First-principles data

compound; space group; case; measured; functional; remark; result
gamma-gallium(II) selenide; -; -; band gap 2.1 eV (Photoluminescence); DFT (r2SCAN); -; calculated band gap 1.2 eV
Si₅CGe₄; No. 119; Ga replacing Si (Ga(Si)) (site 3 of 3), 10% Ga; -; DFT (PBE); -; "length of lattice vector a 3.755 angstrom; unit cell dimension c 27.37 angstrom; average of the 4 shortest interatomic distances from the doping site 2.428 angstrom; relative change in volume per atom 0.636 %"
GaSc₂N₃; No. 164; Sn replacing Ga (Sn(Ga)), 1 in 4; -; DFT (PBE); -; energy of substitution 1.2 eV
Mg5S4Te; I-4m2; (100) surface, 8.3 Å film; -; DFT-LDA; -; E_vac − E_CBM 3.4 eV
Hf₂S₂TeSe; -; isolated sheet; -; PW91; -; E_vac − E_CBM 5.1 eV
Co₃Au; No. 221; -; -; DFT (PBE); -; "direction-averaged ωp 6.559 eV; ρ × λ (directional average) 6.566 10⁻¹⁶ Ω m²; ΔE_mix vs. Fm3̄m Au and Fm3̄m Co 148.8 meV per atom; isotropic Poisson ratio (VRH) 0.284; polycrystalline P-wave velocity 4.969 km/s; polycrystalline shear wave velocity 2.729 km/s"
TaMoSe₂S₂; -; isolated sheet; -; MACE-MPA-0 (machine-learned potential); -; E_mix (reference: TaMoSe₄ and TaMoS₄ sheets of the same type) -2.600 meV per atom
(101̄0) RuNi surface; No. 166; 4.5 Å film; -; DFT (PBE); -; surface energy γ 2.5 J m-2
Hf₈N₅; No. 115; C replacing N (C(N)) (site 3 of 4), 1 in 10; -; DFT (r2SCAN); -; electronic density of states near the Fermi level (within about 0.4 eV) 0.412 states/eV per atom
Li4Zn4AsP3; P-43m; -; -; PBE+D3(BJ); doubtful: it includes the strain energy of another functional's geometry; mixing enthalpy with respect to F4̄3m LiZnP and F4̄3m LiZnAs 3.491 meV per atom
ilmenite-type ZnSnO3; R-3; (0001) surface, 14.3 Å film; -; DFT (PBEsol); -; E_vac − E_CBM 5.5 eV
SnPbSi₃Ge₅; No. 8; -; -; DFT-LDA; -; average volume per atom 23 A^3/atom
LiBiCl₂Br₂; No. 65; isolated sheet, 3 layers; -; PBEsol+D3(BJ); -; calculated band gap 2.6 eV
stannous oxide (SnO); No. 31; isolated sheet, 4 layers; SnO (P4/nmm): ionisation energy 4.65 eV (film, p-type, measured in air, photoelectron spectroscopy in air); revTPSS; -; VBM depth below vacuum 5.0 eV
Hf4CN3; Pm-3m; neutral C vacancy, 32-atom cell; -; DFT (PBEsol); -; electronic density of states near the Fermi level (within about 0.4 eV) 0.319 states/eV per atom
WMoSe4; Pmmn; -; -; PET-MAD-S 1.6 (machine-learned potential); doubtful: it includes the strain energy of another functional's geometry; formation energy per atom -0.7 eV atom⁻¹
La₃Al₁₁; No. 12; Ge replacing Al (Ge(Al)) (12-fold site), 1 in 22; -; DFT-LDA; -; electronic density of states near the Fermi level (within about 0.4 eV) 0.385 states/eV per atom
TaPO5; P4/nmm; -; -; r2SCAN+rVV10; doubtful: it includes the strain energy of another functional's geometry; formation energy per atom -2.9 eV atom⁻¹
Na₄PtO₄; No. 87; -; -; DFT (PBEsol); doubtful: a missing or small moment may come from starting with too little spin, or none; electronic density of states near the Fermi level (within about 0.4 eV) 0.723 states/eV per atom
(112̄0) ε-Hf₃N₂ surface; -; 9.6 Å film; -; DFT (r2SCAN); -; electronic density of states near the Fermi level (within about 0.2 eV) 0.435 states/eV per atom
ScInSi2O7; C2; -; -; DFT (PBE); -; "calculated maximum bandgap in the neighbourhood of the Fermi energy 3.295 eV; calculated energy gap between occupied and unoccupied states 3.295 eV"
(112̄0) KTiPBr surface; No. 160; 3.8 Å film; -; DFT-LDA; -; total magnetic moment per atom 0.2 μB/atom
(112̄0) GeSi₃ surface; No. 156; 5.8 Å film, hydrogen-capped; -; DFT (PBEsol); -; VBM depth below vacuum 5.1 eV
Ga₃AlPAs₃; No. 1; Si replacing Al (Si(Al)), 1 in 4; -; PET-OMat-S (machine-learned potential); -; energy of substitution 1.1 eV
calcite-type indium orthoborate; -; -; band gap 5.3 eV (calcite type, powder); revPBE; -; "calculated maximum bandgap in the neighbourhood of the Fermi energy 3.008 eV; calculated energy gap between occupied and unoccupied states 3.008 eV"
hexagonal Laves phase TaCr₂; -; -; a = 4.93, c = 8.07 Å (C14), density 11.2 g/cm³ (C14); DFT (PBEsol); -; "length of lattice vector a 4.839 angstrom; unit cell dimension c 7.965 angstrom; mass per unit volume 11.72 g/cm^3; mean nearest-neighbour distance 2.535 angstrom; average distance between Ta and its 16 nearest neighbours 2.874 angstrom"
(001) HfZrN₂ surface; No. 141; 4.6 Å film; -; DFT (PBEsol); -; calculated band gap 0.0 eV
BaPbBiSbS₆; No. 8; -; -; vdW-DF-cx; -; electronic density of states near the Fermi level (within about 0.4 eV) 0.292 states/eV per atom
Al₂Ga₆PAs₇; No. 8; -; -; MACE-MPA-0 (machine-learned potential); -; "shear modulus (VRH average) 35.64 GPa; Young's modulus E in the Hill approximation 91.73 GPa; maximum phonon frequency at Γ (simulation cell) 338.1 cm^-1; mixing enthalpy with respect to Cm Ga₈PAs₇ and Cm Al₈PAs₇ 0.331 meV per atom; isotropic Poisson ratio (VRH) 0.287; HV (empirical estimate) 5.382 GPa"
Si₆C₅Ge; No. 8; -; -; DFT (PBE); -; "length of lattice vector a 17.00 angstrom; unit-cell parameter b 3.168 angstrom; unit cell dimension c 5.668 angstrom"
Zn2SSe; R3m; (11-20) surface, 5.9 Å film; -; DFT (PBE); -; E_vac − E_CBM 3.7 eV
(112̄0) Si₃CGe₂ surface; No. 156; 7.3 Å film; -; DFT (PBE); doubtful: it includes the strain energy of another functional's geometry; surface energy γ 0.6 J m-2